{"compound": "cupromolybdite (Cu3Mo2O9)", "lab value": "volume = 13.74 Å³/atom (diffraction)", "method": "r²SCAN", "volume [Å³/atom]": 14}
{"compound": "Rb2Zn2O3", "space_group": "P21/m", "method": "HSE", "volume [Å³/atom]": 17}
{"compound": "BiO2", "space_group": "C2/c, No. 15", "lab value": "BiO2 (P21/m): volume = 23.80 Å³/atom (298 K, diffraction)", "method": "r²SCAN", "volume [Å³/atom]": 14}
{"compound": "ordered TlIn16Se7.5S15.5", "space_group": "Pm, No. 6", "method": "HSE", "volume [Å³/atom]": 31}